DFT results

r2SCAN predicts that Vac_Te× (site 1 of 2) in Zr3Se4Te2 [No. 156] (36-atom simulation cell, with respect to the elemental phases) (remark: doubtful: it includes the strain energy of another functional's geometry) has a formation energy of 3.04 eV.
PBE gives the (010) facet of ordered Ta0.5Nb0.5P2 [No. 8] (8.1-Å-thick slab) (remark: doubtful: it includes the strain energy of another functional's geometry) a surface energy of 1.95 J/m2.
PBEsol predicts that nickel disilicide [No. 140] (at a (001) biaxial strain of +0.8%) has a lattice constant a of 5.552 Å and a lattice constant c of 4.809 Å.
r2SCAN gives a film with its surfaces parallel to the (100) planes of Fe2Co5 (slab thickness ca. 8 Å, Miller indices {310} in the underlying cubic lattice, Mn substitution at the outermost Fe positions) a work function of 3.90 eV.
PBE gives the (100) facet of ditantalum silicide [No. 140] (9.2-Å-thick slab) a density of states within about 0.2 eV of the Fermi level of 0.869 states/eV per atom.
r2SCAN predicts that Al_Ge in GeSi3C3Sn [No. 156] (substituted fraction x = 1/4) has a lattice constant a of 3.350 Å, a lattice constant c of 11.55 Å, a mean distance from the doped site to its 4 nearest neighbours of 2.317 Å and a change in volume per atom of -0.344 %.
PBE gives hexagonal iron monoselenide a volume of 15.9 Å³/atom. Experimentally, it has a volume of 17.02 Å³/atom (diffraction).
PBE gives the (11-20) facet of MgNiO2 [No. 166] (7.5-Å-thick slab) a surface energy of 1.86 J/m2.
LDA predicts that In4Ga4As3P5 [Amm2] (remark: doubtful: it includes the strain energy of another functional's geometry) has an energy of mixing from InGaAs2 and InGaP2 in the Amm2 structure of 4.348 meV/atom.
PBE+D3(BJ) predicts that tungsten(IV) oxide [No. 160] has a lattice constant a of 2.831 Å, a lattice constant c of 15.00 Å, a density of 10.33 g/cm³, a mean distance to the nearest neighbour of 2.051 Å and a mean spacing of the layers of 5.001 Å. Measurements on WO2 (monoclinic, P21/c) find a density of 10.82 g/cm³ (X-ray density).
HSE06@PBE predicts that SnMgO2 [No. 39] has a calculated smallest direct gap of 2.535 eV.
PET-OMat-S (machine-learned potential) predicts that Vac_Li× in ordered Na0.75Li0.25I [No. 215] (32-atom simulation cell, with respect to the elemental phases) has a formation energy of 2.98 eV.
PET-OMat-S (machine-learned potential) gives the (110) surface of CoSi2 [P4/mmm] (3.8 Å film) a surface energy of 1.35 J/m2.
PBEsol predicts that WMoTe4 [C2/m] (remark: doubtful: it includes the strain energy of another functional's geometry) has a formation energy of -0.10 eV/atom.
PET-MAD-S 1.6 (machine-learned potential) predicts that the (100) facet of monoclinic aluminum orthoniobate [No. 12] (17.5-Å-thick slab) has a surface energy of 1.60 J/m2.
EAM (force field) gives the (111) facet of α-wolfram (4.6-Å-thick slab) a surface energy of 2.99 J/m2. When W (Im-3m) is measured, the mean surface energy is 2.9 J/m² (crystal-vapour).
SevenNet-l3i5 (machine-learned potential) predicts that beta1-NiZn has a volume of 12.1 Å³/atom. When it is measured, the volume is 12.19 Å³/atom (diffraction).
PBE gives Vac_In× in ordered In0.5Ga1.5O3 [No. 146] (supercell of 40 atoms) a mean outward shift of the defect site's first shell of neighbours of 0.119 Å and a largest shift of a host atom of 0.334 Å.
PBE predicts that Fe4HfMnO8 [No. 216] (remark: not the ground state) has a density of states within about 0.4 eV of the Fermi level of 0.759 states/eV per atom, a spin polarisation near the Fermi level of -39.19 % and a largest spin moment on one atom of 4.068 μB.
PW91 predicts that the (0001) facet of hcp copper [No. 194] (6.3-Å-thick slab) (remark: doubtful) has a density of states within about 0.2 eV of the Fermi level of 0.300 states/eV per atom.
HSE06@PBE gives the (010) facet of Mg2CdHgTe4 [No. 8] (7.0-Å-thick slab) an electron affinity of 3.56 eV.
PW91 gives a two-dimensional crystal of NbWTeS3 (remark: doubtful) a work function of 4.83 eV.
WC predicts that the (110) surface of BeNi [Pm-3m] (5.5 Å film) has a calculated band gap of 0.00 eV.
r2SCAN gives the (001) facet of Ag2CuAl2 [No. 71] (20.4-Å-thick slab) (remark: doubtful) a density of states within about 0.2 eV of the Fermi level of 0.387 states/eV per atom.
PBE gives Sr2HfRuO6 [No. 87] a calculated band gap of 0.00 eV.
r²SCAN+D3(BJ) gives Pb_Al (site 3 of 5) in ordered AlP0.4As0.6 [No. 160] (substituted fraction x = 1/15) (remark: doubtful) a net spin moment of the cell of 0.250 μB and a largest spin moment on one atom of 0.027 μB.
PBE gives the (100) facet of CsRbGa2S4 [No. 5] (10.6-Å-thick slab) a mean distance to the nearest neighbour of 2.576 Å, a distance between the film's outermost nuclei of 9.427 Å and a shortest distance between two atoms of 2.298 Å.
PBE predicts that the (010) facet of SnGe2Te3 [No. 8] (8.5-Å-thick slab) has a calculated band gap of 0.51 eV.
PET-OMat-S (machine-learned potential) predicts that PdIrGe [No. 6] has an elastic Debye temperature of 242.1 K.
WC predicts that Si2GeO6 [C2] has an electron effective mass of 0.53 m_e.
PBE gives the (110) facet of B2 rhodium aluminide (8.5-Å-thick slab) a work function of 4.80 eV.
PW91 predicts that the (11-20) surface of PtCu [P-6m2] (4.1 Å film) has a work function of 4.72 eV.